| Crystal | Symmetry | Case | Theory | Remark | Result | measured |
|---|---|---|---|---|---|---|
| SbAsN$_{2}$O$_{2}$ | P1 | - | hybrid DFT (HSE06) | - | energy of mixing ΔE$_{mix}$ (reference states: SbNO and AsNO, both in space group Cc) -8.804 meV atom⁻¹ | - |
| Sb$_{2}$SnSe$_{5}$ | P1 | ε$_{biax}$ = -2.4% in the (001) plane | HISS | - | calculated band gap 2.3 eV | - |
| Ca$_{3}$GeS$_{4}$ | Pmm2 | - | DFT-PBEsol | - | E$_{form}$ -1.7 eV atom⁻¹ | - |
| LuTaS$_{4}$ | C2/c | +0.5% uniaxial deformation along [001] | HSE12+SOC | without LO-TO splitting | top zone-centre optical mode 449 1/cm | - |
| TiIrAg$_{2}$ | P4/mmm | - | SCAN | - | volume 16 Å3/atom | - |
| CsYBiH | P3m1 | - | SG4 | - | E$_{form}$ -0.4 eV atom⁻¹ | - |
| In2Ga2AsSbP2 | Pm | - | PBEsol+D3 | - | calculated band gap 0.0 eV | - |
| ZrAuZn$_{4}$ | P6/mmm | (11$\bar{2}$0) biaxial strain, ε$_{∥}$ = +1.6%, ε$_{⊥}$ = 0 | DFT (r2SCAN) | - | frequency of the lowest Γ-point optical mode (negative values denote imaginary frequencies) 60.89 1/cm | - |
| LaYRu$_{2}$Co$_{2}$B$_{4}$ | C222 | +0.75% uniaxial deformation along [100] | DFT-PBEsol | - | volume 14 Å3/atom | - |
| RbCdAsBr3Cl3 | P1 | on the lattice of RbCdSbBr3Cl3 | PBE0+SOC | - | calculated band gap 4.7 eV | - |
| Sc2InAlN4 | Pm | +2% uniaxial strain along [010] | DFT-PBEsol | - | ε(0) 14 | - |
| SrMgAgAl$_{2}$ | Imm2 | - | DFT-PBEsol | - | E$_{form}$ -0.2 eV atom⁻¹ | - |
| Sc$_{3}$PtZn$_{3}$Si$_{2}$ | P$\bar{6}$2m | - | DFT-PBEsol | - | elastic stiffness coefficient c$_{33}$ 167.0 GPa; elastic stiffness coefficient c$_{44}$ 85.65 GPa; Poisson's ratio (Voigt–Reuss–Hill average) 0.285; longitudinal acoustic velocity (polycrystalline average) 5.429 km/s; aggregate shear-wave velocity V$_{S}$ 2.977 km/s; Debye temperature from elastic wave velocities 388.7 K | - |
| BiGaF$_{6}$ | R$\bar{3}$ | ε$_{biax}$ = +0.5% in the (11$\bar{2}$0) plane | PET-OMAD-S (machine-learned potential) | - | volume 16 Å3/atom | - |
| Ba$_{2}$Al | I4/mmm | - | PBEsol+D3+SOC | - | density of states within about 0.2 eV of the Fermi energy 0.749 states/eV per atom; avg. Fermi velocity v$_{F}$ 4.501 10⁵ m/s | - |
| Ti2NbSi2 | P4/mbm | +3% uniaxial strain along [110], other dimensions held | DFT (r2SCAN) | - | frequency of the lowest Γ-point optical mode (negative values denote imaginary frequencies) 120.8 1/cm | - |
| Pb$_{4}$Cd$_{2}$Se$_{3}$Te$_{3}$ | Cm | - | DFT (r2SCAN) | - | volume 30 Å3/atom | - |
| K2BaSnI6 | R3 | +1.6% uniaxial strain along [11-20], other dimensions held | hybrid DFT (HSE06) | - | calculated band gap 3.6 eV | - |
| Ti$_{2}$VCu | P4$_{2}$/mmc | - | optB88-vdW | - | E$_{form}$ 0.0 eV atom⁻¹ | - |
| InGa3Al2N6 | P3m1 | - | DFT (r2SCAN) | - | cell parameter a 3.209 Å; c-axis length 15.75 Å; D$_{calc}$ 5.459 g/cm³; avg. NN distance r$_{NN}$ 1.933 Å | - |
| BeAlB | F$\bar{4}$3m | - | SevenNet-l3i5 (machine-learned potential) | - | E$_{form}$ -0.1 eV atom⁻¹ | - |
| FeIr$_{7}$ | Fm$\bar{3}$m | pressurized to 15 GPa | DFT (r2SCAN) | not the ground state | cell parameter a 7.563 Å; D$_{calc}$ 21.51 g/cm³; avg. NN distance r$_{NN}$ 2.674 Å; shortest Ir nearest-neighbour distance 2.674 Å; longest Ir–neighbour distance in the first coordination sphere 2.674 Å; ΔV/V -3.882 % | - |
| MnP-type VS | - | - | DFT (r2SCAN) | - | volume 14 Å3/atom | volume 14.11 Å³/atom (diffraction) |
| KTlO | R$\bar{3}$m | - | DFT (LDA) | - | calculated minimum direct band gap 1.628 eV | - |
| Ba$_{4}$In$_{2}$AlGaO$_{10}$ | Imm2 | - | SevenNet-0 (machine-learned potential) | - | Voigt–Reuss–Hill shear modulus 47.26 GPa; VRH Young's modulus 122.0 GPa; highest Gamma-point phonon wavenumber of the calculated cell 756.0 1/cm; Poisson's ratio (Voigt–Reuss–Hill average) 0.291; longitudinal acoustic velocity (polycrystalline average) 5.203 km/s; aggregate shear-wave velocity V$_{S}$ 2.826 km/s | - |
| Ba$_{4}$SbBiO | I4mm | - | DFT-PBEsol | - | bulk modulus K 34 GPa | - |
| MgNi2In | P63/mmc | - | DFT (LDA) | doubtful: it includes the strain energy of another functional's geometry | E$_{form}$ -0.2 eV atom⁻¹ | - |
| BaCaH$_{2}$O$_{2}$At$_{2}$ | Cm | - | hybrid DFT (HSE06) | - | E$_{form}$ -2.0 eV atom⁻¹ | - |
| MgGa$_{2}$GeO$_{6}$ | R3 | - | r²SCAN+D3(BJ) | - | frequency of the lowest Γ-point optical mode (negative values denote imaginary frequencies) 176.2 1/cm; ε$_{∞}$ (isotropic average) 3.713; long-wavelength index of refraction (isotropic average) 1.927; optical birefringence (extraordinary minus ordinary) -0.026 | - |
| ceria (CeO$_{2}$) | - | +1.5% uniaxial deformation along [001] | DFT-PBEsol | - | elastic strain energy 2.574 meV atom⁻¹; uniaxial stress (tension positive) 4.518 GPa | - |
| PbCdSn$_{2}$Te$_{4}$ | P2/m | - | BEEF-vdW | without LO-TO splitting | top zone-centre optical mode 108 1/cm | - |
| GaAl$_{2}$P$_{3}$ | P6$_{3}$mc | - | DFT (r2SCAN) | without LO-TO splitting | top zone-centre optical mode 484 1/cm | - |